formula & space group & case & theory & remark & result & experiment \\
\hline
SnGeO$_{4}$ & #65 & neutral tin on the germanium site (Sn$_{\mathrm{Ge}}$), 24-atom cell, from the pure elements & optB86b-vdW & doubtful: it includes the strain energy of another functional's geometry & formation energy E$_{f}$ 0.1 eV & - \\
Bi$_{2}$Sb$_{4}$Te$_{9}$ & #12 & - & PET-OMAD-S+D3(BJ) (machine-learned potential) & - & ΔE$_{f}$ -0.2 eV atom⁻¹ & - \\
Hf4PdCd & C2/m & (100) surface, 5.9 Å film & DFT-PBEsol & doubtful: it includes the strain energy of another functional's geometry & surface formation energy 3.0 J m-2 & - \\
Ti$_{2}$PbBaO$_{6}$ & #107 & - & SevenNet-0+D3(BJ) (machine-learned potential) & - & energy of mixing ΔE$_{mix}$ (reference states: PbTiO$_{3}$ and BaTiO$_{3}$, both in space group P4mm) 0.629 meV per atom & - \\
tantalum metal (Ta) & #229 & (111)-oriented surface, 3.8 Å film & DFT (LDA) & - & surface formation energy 3.0 J m-2 & Ta (Im-3m): mean surface energy = 2.5 J/m² (solid at melting point) \\
3R-CuLaO$_{2}$ & - & - & DFT-PBE & - & computed E$_{g}$ 2.5 eV & - \\
Cd$_{2}$BaSb$_{2}$ & - & (10$\bar{1}$1)-oriented slab, about 7 Å thick (on the ordered crystal's own axes), with Sr for the outermost Ba & AM05 & - & conduction band minimum below the vacuum level 3.4 eV & - \\
MoTaS$_{2}$Se$_{2}$ & #187 & iron substituting for molybdenum (Fe$_{\mathrm{Mo}}$), under -3% of biaxial strain in the (0001) plane (on the ordered crystal's own axes), 1 in 4 & PW91 & - & mean density of states in a window of roughly ±0.4 eV centred on E$_{F}$ 0.622 states/eV per atom; spin polarisation in the vicinity of the Fermi level 10.57 %; total spin moment per cell 1.415 Bohr magnetons; largest single-site spin moment (m$_{max}$) 1.401 Bohr magnetons & - \\
beta-molybdenum disilicide & - & (0001)-oriented surface, 6.6 Å film & revPBE & doubtful: it includes the strain energy of another functional's geometry & surface formation energy 1.9 J m-2 & - \\
Ga$_{3}$PtY & #119 & neutral yttrium on the platinum site (Y$_{\mathrm{Pt}}$), 25-atom cell, from the pure elements & DFT (r2SCAN) & - & formation energy E$_{f}$ 2.6 eV & - \\
CoRhFe$_{2}$ & #123 & (110)-oriented surface, 8.2 Å film & DFT-PBE & - & net spin moment 2.1 μB/atom & - \\
InSc$_{2}$N$_{3}$ & #164 & neutral indium on the scandium site (In$_{\mathrm{Sc}}$), 24-atom cell & RPBE & - & computed width of the largest electronic gap close to E$_{F}$ 1.379 eV; computed E$_{gap}$ (HOMO-LUMO) 1.379 eV & - \\
Ga$_{2}$Nb$_{3}$ & #127 & neutral niobium monovacancy (V$_{\mathrm{Nb}}$) (4-fold site), 30-atom cell, Ga-rich & DFT (r2SCAN) & - & formation energy E$_{f}$ 3.0 eV & - \\
Ti$_{3}$HfO$_{8}$ & #6 & neutral oxygen monovacancy (V$_{\mathrm{O}}$) (site 2 of 8), 24-atom cell & DFT-PBE & - & mean outward NN displacement Δr around the defect -0.101 Å; displacement d$_{max}$ of the most displaced host atom 0.306 Å & - \\
Ta$_{2}$As$_{3}$P & #8 & (010)-oriented surface, 6.7 Å film & MACE-MPA-0+D3(BJ) (machine-learned potential) & - & surface formation energy 2.2 J m-2 & - \\
hexagonal LiO & P63/mmc & - & TPSS & - & computed width of the largest electronic gap close to E$_{F}$ 2.341 eV; computed E$_{gap}$ (HOMO-LUMO) 2.341 eV & optical gap = 3.0 eV (powder, 295 K, UV/Vis diffuse reflectance) \\
argutite (germania) & - & (101)-oriented surface, 7.2 Å film & HSE06@PBE & - & conduction band minimum below the vacuum level 6.0 eV & - \\
Sn3SiGe2O12 & P2 & - & MACE-MPA-0 (machine-learned potential) & - & cell volume per atom 16 Å3/atom & - \\
gallium(III) nitride (GaN) & - & (110)-oriented slab, about 8 Å thick & WC & - & conduction band minimum below the vacuum level 4.0 eV & - \\
half-Heusler BiCuMg & #216 & germanium substituting for bismuth (Ge$_{\mathrm{Bi}}$), 1 in 8 & DFT-PBEsol & doubtful & substitution energy 0.0 eV & - \\
Si$_{2}$CO$_{6}$ & #5 & - & LAK & doubtful: it includes the strain energy of another functional's geometry & ΔE$_{f}$ -2.3 eV atom⁻¹ & - \\
Ga$_{3}$As$_{2}$Sb & #156 & - & RPBE & - & computed E$_{gap}$ (HOMO-LUMO) 0.000 eV & - \\
TiCrSb2 & P-3m1 & - & PET-OMat-S (machine-learned potential) & - & compression modulus 77 GPa & - \\
aluminum nitride (AlN) & - & neutral lithium in an interstitial position (Li$_{\mathrm{i}}$), 48-atom cell, from the pure elements & DFT (LDA) & doubtful: it includes the strain energy of another functional's geometry & formation energy E$_{f}$ 3.5 eV & - \\
NiRu & #166 & - & SevenNet-l3i5 (machine-learned potential) & - & cell volume per atom 13 Å3/atom & - \\
Ti$_{2}$ZrN$_{3}$ & #164 & - & PET-OMAD-S (machine-learned potential) & - & ΔE$_{f}$ -1.9 eV atom⁻¹ & - \\
Li$_{4}$BrCl$_{3}$ & #221 & - & DFT (LDA) & doubtful & CBM effective mass 0.41 m_0 & - \\
VGaS$_{4}$ & #63 & - & PET-OMAD-S (machine-learned potential) & - & cell volume per atom 20 Å3/atom & - \\
zinc-blende germanium carbide & #216 & - & DFT (LDA) & - & computed width of the largest electronic gap close to E$_{F}$ 1.772 eV; computed E$_{gap}$ (HOMO-LUMO) 1.772 eV & - \\
ScInSe$_{3}$ & #194 & (11$\bar{2}$0)-oriented surface, 8.6 Å film & DFT-PBEsol & - & mean distance to the closest neighbouring atom 2.574 Å; film thickness measured between the outermost atomic centers 7.685 Å; shortest interatomic distance 2.427 Å & - \\
ScBiSb2Se3Te3 & - & sheet & SCAN & doubtful & conduction band minimum below the vacuum level 4.8 eV & - \\
FeB-type titanium monosilicide & - & (010)-oriented surface, 11.0 Å film & DFT-PBEsol & doubtful: it includes the strain energy of another functional's geometry & surface formation energy 2.2 J m-2 & - \\